DFT results

MgSbF₅ (P2₁/c, no. 14) by DFT (LDA) -> volume 13.1 Å³ per atom
BaCoO2 (P3121) by MACE-MPA-0 (machine-learned potential) -> volume 17.4 Å³ per atom [experimental value: volume = 16.62 Å³/atom (diffraction)]